Ta2WNbGe8 [Pmmm] by PBEsol -> density of states within about 0.4 eV of the Fermi level 0.282 states/eV per atom
Mn2CsP2 [I4/mmm], spin polarisation off by r²SCAN -> density of states within about 0.4 eV of the Fermi level 1.304 states/eV per atom
ordered HfTa0.5Nb0.5N2 [P3m1], P3m1 ordering, 20% unlike pairs by BLYP -> density of states within about 0.4 eV of the Fermi level 0.268 states/eV per atom
Mo2WTaS8 [P-6m2] by optB88-vdW (remark: doubtful) -> density of states within about 0.4 eV of the Fermi level 0.174 states/eV per atom
Co4CaO8 [R-3m], uniaxial strain ε = +1% along [0001] by PBEsol (remark: doubtful) -> density of states within about 0.4 eV of the Fermi level 0.566 states/eV per atom
Zr10SiAsSb6 [P-31m] by r²SCAN -> density of states within about 0.4 eV of the Fermi level 0.483 states/eV per atom
Ge5C7 [P3m1], -3% biaxial strain in the (0001) plane by r2SCAN+SOC -> density of states within about 0.4 eV of the Fermi level 0.137 states/eV per atom
Sn2Se3Te [Pmn21] by PBE+D3(BJ) -> density of states within about 0.4 eV of the Fermi level 0.244 states/eV per atom
TaHf [Pm-3m] by PBE -> density of states within about 0.4 eV of the Fermi level 1.709 states/eV per atom, energy relative to the Cmmm order 32.42 meV/atom
Ti3Ta2NbC6 [P3m1], +1.6% biaxial strain in the (0001) plane by PBEsol -> density of states within about 0.4 eV of the Fermi level 0.295 states/eV per atom, energy relative to the unstrained cell 10.08 meV/atom, mean in-plane stress, positive in tension 9.250 GPa
Ni3CoGe2Si2 [Pmm2], uniaxial strain ε = -3.6% along [010] by PBEsol -> density of states within about 0.4 eV of the Fermi level 0.386 states/eV per atom, energy relative to the unstrained cell 0.578 meV/atom, uniaxial stress, positive in tension -0.057 GPa
PbGe11 [P3m1] by PBEsol -> density of states within about 0.4 eV of the Fermi level 0.129 states/eV per atom, shear modulus (Hill average) 35.34 GPa, Young's modulus (Hill average) 88.95 GPa, elastic constant C11 110.7 GPa, elastic constant C12 40.43 GPa, elastic constant C13 29.84 GPa
Ni8As6BiSb [Fmm2], +3% uniaxial deformation along [001], cell otherwise fixed by LDA -> density of states within about 0.4 eV of the Fermi level 0.652 states/eV per atom
Mo2WN3 [P-6m2], biaxially strained by +2% in the (11-20) plane, cell otherwise fixed by LDA -> density of states within about 0.4 eV of the Fermi level 0.508 states/eV per atom
MoTiW2O8 [Cm] by revTPSS -> density of states within about 0.4 eV of the Fermi level 0.294 states/eV per atom
Ca2RuO4 (dicalcium ruthenate) [Cmce], biaxial ε∥ = +1%, (001) plane by PBEsol -> density of states within about 0.4 eV of the Fermi level 0.410 states/eV per atom, spin polarisation near the Fermi level -10.92 %, largest spin moment on one atom 0.812 μB; vs measured: Ca2RuO4 (Pbca): ordered moment = 1.3 μB (for Ru, by neutron diffraction, on a powder)
ReSnS2Se2 [P3m1] by r²SCAN -> density of states within about 0.4 eV of the Fermi level 0.371 states/eV per atom
W2TaN3 [P-6m2], uniaxial strain ε = +1% along [0001] by PBEsol -> density of states within about 0.4 eV of the Fermi level 0.386 states/eV per atom, energy relative to the unstrained cell 2.081 meV/atom, uniaxial stress, positive in tension 6.565 GPa
TlMg10As [Amm2] by PBE -> density of states within about 0.4 eV of the Fermi level 0.389 states/eV per atom
filled skutterudite Ru4LaAs12 [Im-3] by PBEsol (remark: doubtful) -> density of states within about 0.4 eV of the Fermi level 0.257 states/eV per atom
Mn2CuAgAs2 [Pm] by LDA -> density of states within about 0.4 eV of the Fermi level 0.433 states/eV per atom, largest spin moment on one atom 3.759 μB
Co9NbTaTi [Amm2], +2% uniaxial deformation along [100], cell otherwise fixed by PBE (remark: doubtful) -> density of states within about 0.4 eV of the Fermi level 1.026 states/eV per atom, spin polarisation near the Fermi level -53.44 %, largest spin moment on one atom 0.916 μB, energy relative to the unstrained cell 1.267 meV/atom
Fe4ZnCaO8 [R3m] by LDA -> density of states within about 0.4 eV of the Fermi level 0.523 states/eV per atom, spin polarisation near the Fermi level -19.85 %, largest spin moment on one atom 3.371 μB
TaMo2TiSe8 [Pmm2] by GFN1-xTB (tight binding) (remark: doubtful: it relaxed to a cell whose proportions differ from the given one's by over 8%) -> density of states within about 0.4 eV of the Fermi level 0.667 states/eV per atom